Computed values

| Compound | Space group | System | Functional | Remark | Result | observed |
|---|---|---|---|---|---|---|
| α-Sn | Fd-3m, #227 | uniaxial strain ∥ [110]: -0.8% | AM05 | - | cell volume per atom 35.1 Å³ per atom | unstrained Sn (Fd-3m): volume 34.19 Å³/atom (diffraction) |
| WAlCAs | P3m1, #156 | - | GGA-PBEsol | - | B_0 147 GPa | - |
| Ru2LaSi2 | I4/mmm, #139 | - | GGA-PBEsol | - | crystallographic density D_x 7.596 g/cm3; mean nearest-neighbor separation 2.545 Å; lattice constant a 4.197 Å; length of lattice vector c 9.857 Å; Ru-site bond length averaged over the 4 nearest neighbours 2.372 Å | a = 4.22, c = 9.951 Å (diffraction) |
| Ge2O | P-3m1, #164 | - | GGA-PBE | - | DOS within ~0.2 eV of E_F 0.358 states/eV per atom; average band velocity magnitude at E_F 9.753 10⁵ m/s | - |
| cooperite (PtS) | - | - | GGA-PBEsol | - | cell volume per atom 18.3 Å³ per atom | volume 18.36 Å³/atom (diffraction) |
| W2Ta | Fmmm, #69 | - | rev-vdW-DF2 | - | DOS within ~0.2 eV of E_F 0.454 states/eV per atom; average band velocity magnitude at E_F 7.647 10⁵ m/s | - |
| HfIr3 | Pm-3m | - | LDA | - | cell volume per atom 14.9 Å³ per atom | volume 15.23 Å³/atom (diffraction) |
| MgO | Fm-3m | +1.6% uniaxial strain along [001], other dimensions held | HSE06@PBE | - | computed min. direct gap 6.319 eV | unstrained MgO (rock-salt, Fm-3m): band gap 7.8 eV (approximate) |
| GeC | R-3m, #166 | - | GGA-PBEsol | - | lattice constant a 3.220 Å; length of lattice vector c 16.37 Å; crystallographic density D_x 5.740 g/cm3; mean nearest-neighbor separation 1.777 Å; minimum distance from Ge to its nearest neighbors 1.994 Å; maximum first-shell Ge–neighbour separation r_max 1.994 Å | - |
| ordered Sn0.25Si0.75 | P-4m2, #115 | - | PET-OMAD-S (machine-learned potential) | - | polycrystalline shear wave velocity 3.119 km s⁻¹; θ_D from elastic constants 363.1 K | - |
| half-Heusler ScNiSb | F-43m | -0.5% biaxial strain in the (111) plane | GGA-PBEsol | doubtful: the gap is so narrow that the bands may be inverted | reciprocal of the direction-averaged inverse hole effective mass 0.360 m₀ | - |
| rhombohedral GeTe | - | -1.2% (0001) biaxial strain | GGA-PBEsol | - | C33 56.97 GPa; C44 47.24 GPa; energy difference ΔE with respect to the unstrained lattice 2.479 meV/atom; direction-averaged in-plane stress σ_ip (positive for tension) -1.269 GPa; Voigt-Reuss-Hill Poisson ratio ν_VRH 0.194; polycrystalline longitudinal sound velocity 3.817 km s⁻¹ | unstrained GeTe (R3m): Poisson's ratio 0.27 (resonant ultrasound spectroscopy at room temperature), longitudinal speed of sound 3437 m/s |
| VTiB2 | P4/mmm, #123 | - | PBEsol+SOC | - | DOS within ~0.2 eV of E_F 0.379 states/eV per atom; average band velocity magnitude at E_F 5.866 10⁵ m/s | - |
| CdGeN2 | R3m, #160 | - | GGA-PBEsol | - | B_0 130 GPa | - |
| NbMoN2 | Imm2 | - | GGA-PBEsol | - | B_0 358 GPa | - |
| TaAs2 | I4/mmm, #139 | - | GGA-PBEsol | - | θ_D from elastic constants 371.6 K | - |